First-principles data

| formula | method | remark | highest optical phonon frequency at Γ [cm-1] | measured |
|---|---|---|---|---|
| WC-type MoP | HSE03 | without LO-TO splitting | 419 | highest zone-centre phonon = 409 cm⁻¹ (single crystal, Raman at room temperature) |